Calculated properties

AgMo₂Pt in Pmm2, -3.6% uniaxial strain along [010] by PET-OMat-S (machine-learned potential) → mean atomic volume 15.6 Å³/atom
BBe₂F₂KO₃ in R32, +1.6% uniaxial strain along [11-20] by PET-OMat-S (machine-learned potential) → E_strained − E_unstrained 1.791 meV/atom, σ (uniaxial, tension positive) 2.932 GPa
InN₅Sc₄ in C2/m, +1.6% uniaxial strain along [001] by LDA → calculated direct band gap 1.260 eV
AsB₅P₃Sb in R3m by PET-OMAD-S (machine-learned potential) → mean atomic volume 13.1 Å³/atom
HfO₃Pb in P4mm, on the lattice of PbTiO3 by HSE06 → calculated direct band gap 3.522 eV; vs measured: unstrained HfO3Pb (perovskite, Pbam): band gap 3.4 eV (optical measurement)
Ag₃CuI₄ in P4̄3m, +1.6% biaxial strain in the (110) plane by HSE03 → calculated energy band gap 2.18 eV
S₂Zr, freestanding sheet, +1.5% uniaxial strain along a shortest lattice vector by WC (remark: without LO-TO splitting) → highest Γ-point phonon frequency 340 1/cm
GeMg₂Se₆Ti in R3 by TPSS (remark: doubtful) → electronic DOS in a window of about ±0.2 eV centered on the Fermi energy 0.072 states/eV per atom
AgCu₂Pt in P2 by EAM (force field) → mean atomic volume 13.6 Å³/atom
LiO₃Zn₂ in C2/c, -2.4% uniaxial strain along [010] by PBE (remark: doubtful) → electronic DOS in a window of about ±0.4 eV centered on the Fermi energy 0.542 states/eV per atom
SnSi2O6 in C2, -1.5% biaxial strain in the (001) plane by rigid-ion Morse (force field) → mean atomic volume 14.4 Å³/atom
FePd in R3̄m, -2% biaxial strain in the (10-10) plane by WC → total magnetic moment per atom 1.61 μ_B/atom; vs measured: unstrained Fe0.5Pd0.5 (alloy, Fm-3m): saturation moment per atom 1.604 μB